In3P2As (P3m1), Ru substituting for In (next to 1 As and 3 P), 1 in 12
functional: DFT (PBE)
calculated gap between filled and empty levels: 0.000 eV

CsCl-type AlPd(110) surface, 4.3 Å thick
functional: DFT (PBE)
remark: doubtful: it includes the strain energy of another functional's geometry
surface energy: 1.16 J/m²

MoRe3S4Te4 (#160), Sb_Te (next to 3 Re), site fraction 1/8
functional: DFT (PBE)
substitution energy: 0.42 eV

cubic perovskite CsCdBr3
functional: rev-vdW-DF2
volume: 34.3 Å³ per atom
expt.: volume 30.28 Å³/atom (diffraction)

Li3AgF4 (Im-3m)
functional: DFT (PBEsol)
remark: doubtful: the cell and its end members may not have kept one structure
energy of mixing from AgF and LiF in the Pm-3m structure: 135.5 meV/atom

LaYH6O6 (#174)
functional: DFT (PBEsol)
remark: doubtful: the cell and its end members may not have kept one structure
energy of mixing from YH3O3 and LaH3O3 in the P63/m structure: 10.54 meV/atom

WAlN2 (P3m1)
functional: MACE-MPA-0 (machine-learned potential)
elastic constant C44: 71.91 GPa
Poisson's ratio (Hill average): 0.355
longitudinal speed of sound in a polycrystal: 6.065 km/s
transverse speed of sound in a polycrystal: 2.873 km/s
elastic Debye temperature: 430.8 K

Ba5SrPbSnO2 (#123)
functional: DFT (PBE)
remark: doubtful: it includes the strain energy of another functional's geometry
energy of mixing from Sr6PbSnO2 and Ba6PbSnO2 in the P4/mmm structure: 6.319 meV/atom

Ti2WSi6 (#12)
functional: PET-MAD-S 1.6 (machine-learned potential)
energy of formation: -0.34 eV per atom

CrSi2-type HfSn2(0001) surface, 10.1 Å thick
functional: DFT (PBE)
remark: doubtful: it includes the strain energy of another functional's geometry
surface energy: 1.14 J/m²

BiSbSeTe2 (#160), atomically thin sheet, 2-layer-thick film
functional: RPBE+D3
remark: doubtful
electron affinity: 5.05 eV

SnSi5C4Ge2 (#156)
functional: DFT (PBEsol)
energy of formation: 0.33 eV per atom